DFT results

We ran PBEsol on Sr4ZnCdAs4 (Cm) and found that its ΔHf is -1.0 eV per atom. When IrSbS (Pca21) is measured, the volume is 18.23 Å³/atom (diffraction). We ran PBEsol on tolovkite (IrSbS) (P213) and found that its volume per atom is 18 Å^3/atom. We ran PET-MAD-S 1.6 (machine-learned potential) on ZrS (P4/nmm) ((001) plane strained biaxially by +2%) and found that its strain energy per atom is 12.11 meV per atom and its average in-plane stress (σxx + σyy)/2 (tensile > 0) is 4.747 GPa. We ran PBEsol on Ga7NP3As3 (R3m) and found that its compression modulus is 82 GPa. We ran PBEsol on SrPbS2 (R-3m) and found that its ΔHf is -1.4 eV per atom. We ran PBEsol on Ti2Ag (I4/mmm) and found that its D(E) averaged from about 0.2 eV below to about 0.2 eV above EF is 0.720 states/eV per atom, its mean carrier speed at the Fermi energy is 3.319 10⁵ m/s, its directionally averaged bare plasma frequency is 4.010 eV, its Drude plasma frequency for light polarized in the basal plane is 3.703 eV, its Drude ħω_p (c-axis component) is 4.561 eV and its (ρλ)_avg over directions is 13.22 10⁻¹⁶ Ω m². When BSiSbN₄ (R3) is calculated with AFQMC, the E_coh per atom is 5.069 eV per atom. When BSi₂As (I4̄2d) (+1.5% biaxial strain parallel to (001), zero out-of-plane strain) is calculated with GW (G₀W₀@HSE06), the calculated min. direct gap is 0.794 eV.